{"compound": "Zn8SeTe7", "space_group": "P3m1", "method": "DFT-PBEsol", "volume [Å³/atom]": 27.2}
{"compound": "CdHg3S3Te", "space_group": "R3m", "method": "DFT-PBEsol", "shear modulus (Hill average) [GPa]": 14.41, "Young's modulus (Hill average) [GPa]": 39.69, "elastic constant C11 [GPa]": 75.98, "elastic constant C12 [GPa]": 42.75, "elastic constant C13 [GPa]": 40.81, "elastic constant C33 [GPa]": 84.40}
{"compound": "CaMg3Se4", "space_group": "Cm, #8", "method": "DFT-r2SCAN", "highest zone-centre vibration of the computed cell [cm⁻¹]": 303.2}
{"compound": "CdHg3Te4", "space_group": "R3m, #160", "method": "DFT-r2SCAN", "remark": "without LO-TO splitting", "top optical phonon [cm-1]": 146}
{"compound": "HfTiCu", "space_group": "I4mm, #107", "system": "-3% uniaxial strain along [100]", "method": "DFT-PBEsol", "remark": "without LO-TO splitting", "top optical phonon [cm-1]": 249}
{"compound": "Na3YO3", "space_group": "Pm-3m", "method": "DFT-HSE06", "volume [Å³/atom]": 14.3}
{"compound": "ZrIrGe", "space_group": "P-62m", "method": "DFT-r2SCAN", "calculated band gap [eV]": 0.00, "experimental value": "ZrIrGe (Pnma): band gap 0 eV (a metal, no gap)"}
{"compound": "MgO (magnesium oxide)", "system": "+1.2% biaxial strain in the (110) plane", "method": "DFT (LDA)", "energy relative to the unstrained cell [meV/atom]": 2.998, "mean in-plane stress, positive in tension [GPa]": 4.768}
{"compound": "RhMn", "space_group": "Pm-3m", "method": "DFT-r2SCAN", "density [g/cm³]": 9.494, "mean distance to the nearest neighbour [Å]": 2.617, "lattice constant a [Å]": 3.022, "mean distance from the Mn site to its 8 nearest neighbours [Å]": 2.617, "experimental value": "a = 3.044 Å"}
{"compound": "Mg2TeO5", "space_group": "Cmcm, #63", "method": "DFT (LDA)", "remark": "doubtful: it includes the strain energy of another functional's geometry", "energy of formation [eV/atom]": -2.17}
{"compound": "ZrNbS3Te", "space_group": "P3m1, #156", "method": "rVV10", "volume [Å³/atom]": 23.6}
{"compound": "KNaAg2C4N4", "space_group": "P2/m, #10", "method": "HSE06+BSE", "binding energy of the lowest direct exciton [eV]": 1.415, "energy of the lowest bright exciton [eV]": 2.931, "refractive index at 589 nm with excitons": 1.934}
{"compound": "In3Ga2AlAs6", "space_group": "Pmm2", "method": "mTASK", "calculated smallest direct gap [eV]": 1.204}
{"compound": "Sc3AlN4", "space_group": "Pm-3m", "system": "at 8 GPa", "method": "DFT-PBEsol", "lowest optical phonon at the zone centre (negative if imaginary) [cm⁻¹]": 114.6}
{"compound": "Cu3Au-type Pt3Sn", "system": "+0.5% biaxial strain in the (111) plane", "method": "SCAN", "calculated band gap [eV]": 0.00}
{"compound": "SrLi2SiSSe3", "space_group": "Cm", "method": "DFT-HSE06", "calculated band gap [eV]": 3.01}
{"compound": "BiGaSeO6", "space_group": "P312", "system": "on the lattice of BiGaTeO6", "method": "DFT-PBEsol", "lowest optical phonon at the zone centre (negative if imaginary) [cm⁻¹]": 62.31, "mean electronic relative permittivity": 5.975, "long-wavelength refractive index (mean over directions)": 2.444, "birefringence (extraordinary less ordinary index)": 0.018}
{"compound": "Ag2ZnSiS4", "space_group": "I-4, #82", "method": "DFT-HSE06", "calculated band gap [eV]": 2.82, "experimental value": "Ag2ZnSiS4 (Pc): optical gap 3.28 eV (at an unstated temperature, by diffuse reflectance spectroscopy)"}
{"compound": "Al3BP3As", "space_group": "Pmm2, #25", "method": "DD-RSH-CAM", "calculated band gap [eV]": 1.52}
{"compound": "NaCd2GaSeS3", "space_group": "Cm, #8", "method": "DFT-r2SCAN", "hole mass (harmonic mean over directions) [m_e]": 0.486, "highest zone-centre vibration of the computed cell [cm⁻¹]": 344.6, "energy of mixing from NaCd2GaS4 and NaCd2GaSe4 in the I-42m structure [meV/atom]": 2.140}
{"compound": "RbCaSb", "space_group": "P4/nmm", "method": "PBEsol+D3", "volume [Å³/atom]": 39.1}
{"compound": "YScZnIn", "space_group": "F-43m, #216", "method": "DFT-PBEsol", "volume [Å³/atom]": 21.9}
{"compound": "YSeF", "space_group": "P63mc", "system": "on the lattice of BiSeF", "method": "SCAN", "calculated smallest direct gap [eV]": 3.286}
{"compound": "V6AlZn", "space_group": "Amm2, #38", "method": "DFT-r2SCAN", "density [g/cm³]": 6.122, "mean distance to the nearest neighbour [Å]": 2.539, "lattice constant a [Å]": 4.303, "lattice constant b [Å]": 5.715, "lattice constant c [Å]": 8.780, "mean distance from the Zn site to its 12 nearest neighbours [Å]": 2.696}